Simulation summary

tetragonal NbZn₂Ga (P4/mmm, #123) by r2SCAN → resistivity at 300 K of a square wire 8 nm wide in r2SCAN 27.4 μΩ cm
tetragonal CaPd₅P (P4/mmm, #123) by r2SCAN → energy of formation -0.62 eV/atom
Lu2TeS2 (R-3m) by r2SCAN → energy of formation -1.97 eV/atom
cubic RhGaGe (F4̄3m, #216), wavelength: 800, thickness: 10 by PBEsol, for the best-conducting or the mean polarisation → energy of the lowest plasmon for the best-conducting or the mean polarisation 18.21 eV
LuYS3 (Imm2) by HSE06 → calculated band gap 2.55 eV
orthorhombic Na₅In₂S₂ (Cmcm, #63) by r2SCAN+rVV10 → net moment 0.00 μB/atom
tetragonal YCo₂Ge₂ (I4/mmm, #139) by r2SCAN → volume 15.5 Å³/atom
trigonal BaCd₃Te₄ (P3₁21, #152) by r2SCAN+rVV10 → density-of-states mass of the electrons 0.24 mₑ, electron mass in the lightest direction 0.19 mₑ, electron mass in the heaviest direction 0.30 mₑ, electrons' distance to the next band at their edge 0.31 eV, density-of-states mass of the holes 2.14 mₑ, hole mass in the lightest direction 1.16 mₑ
tetragonal Ge₅Te₂ (P4̄m2, #115) by r2SCAN+D4 → volume 27.4 Å³/atom
germanium disulfide-II by r2SCAN → electronic permittivity by r2SCAN 5.52
trigonal Mg₃Cd₃O₂ (P3̄m1, #164) by r2SCAN → energy of formation -1.35 eV/atom
Cs2MgMnCl6 (Fm-3m) by time-dependent LDA → main peak of electron energy loss by TDDFT 21.6 eV
rhombohedral sodium cyanate (R3m, #160) by r2SCAN → density 1.94 g/cm³, cohesive energy 5.12 eV/atom; vs experimental value: density 1.937 g/cm³ (F5_1 type)
B2 LiTl, wavelength: 532, thickness: 10 by r2SCAN, from the optical spectrum → plasma energy of the free electrons 8.92 eV
tetragonal Sr₂ScAsO₆ (I4/m, #87) by PBEsol → volume 11.8 Å³/atom
orthorhombic AgInSn (Fmmm, #69) by r2SCAN, for the best-conducting or the mean polarisation → energy of the lowest plasmon for the best-conducting or the mean polarisation 12.15 eV
rhombohedral CaSnS₂ (R3̄m, #166) by vdW-DF3-opt2 → net moment 0.00 μB/atom
orthorhombic NaLaRhH₆ (Pmmm, #47) by PBEsol → net moment 0.00 μB/atom
orthorhombic RbP₄N₇ (Pnma, #62) by HSE06 → calculated band gap 5.32 eV
monoclinic iodine monochloride (P2₁/c, #14) by rev-vdW-DF2 → density 4.03 g/cm³, energy above competing phases -3 meV/atom; vs experimental value: density 3.66 g/cm³ (β, 273 K)
hexagonal lanthanum disilicide (P6/mmm, #191) by r2SCAN → phonon-limited resistivity at 300 K along the best direction in r2SCAN 25.17 μΩ cm, ratio of the highest to the lowest resistivity by direction in r2SCAN 2.57, phonon-limited resistivity at 77 K by Ziman's formula 4.84 μΩ cm, rise of the phonon-limited resistivity with temperature at 300 K in r2SCAN 0.37 % per K, Drude lifetime of the electrons at 300 K in r2SCAN 4.0 fs, plasma energy in r2SCAN 6.19 eV
Li4Be3Si2 (P-6m2) by r2SCAN → calculated band gap 0.00 eV
monoclinic Ba₃SrSn₃Si (C2/m, #12) by r2SCAN → density 5.01 g/cm³, energy above competing phases 32 meV/atom, cohesive energy 3.53 eV/atom, states at Fermi level 0.27 per eV per atom
tetragonal NbSiAs (P4/nmm, #129) by r2SCAN → density 6.69 g/cm³, energy above competing phases -73 meV/atom, cohesive energy 5.30 eV/atom, states at Fermi level 0.18 per eV per atom
tetragonal Mg₃Pd₂AuH₃ (P4̄m2, #115) by r2SCAN → density 7.24 g/cm³, cohesive energy 3.05 eV/atom, states at Fermi level 0.153 per eV per atom
orthorhombic AuAl₈ (Cmmm, #65) by PBEsol, Reuss's bound at 300 K → Reuss bulk modulus at 300 K by PBEsol 81.5 GPa
tetragonal rubidium tetrachloromanganate(II) (I4/mmm, #139) by r2SCAN+rVV10 → volume 28.5 Å³/atom; vs experimental value: volume 29.40 Å³/atom (diffraction)
Pb2InSe2I (P3m1) by r2SCAN+rVV10 → net moment 0.00 μB/atom
tetragonal Y₈Ru₄N₃ (P4mm, #99) by r2SCAN+rVV10 → energy of formation -0.94 eV/atom
Be(OH)F (Pmn21), gap: G0W0, wavelength: 157, thickness: 500 by r2SCAN with independent particles and G0W0's gap, where absorption reaches 1 per μm (remark: by direct transitions alone, 0.20 eV above the indirect gap) → photon energy at which absorption reaches 1 per μm 10.79 eV
Cs2LiRhF6 (Fm-3m) by r2SCAN+rVV10 → energy of formation -2.67 eV/atom
hexagonal cesium lead carbonate fluoride (P6̄m2, #187) by DD-r2SCANH with spin-orbit coupling → calculated band gap 5.45 eV; vs experimental value: band gap 4.1 eV (experimental value quoted from Tran et al. 2014)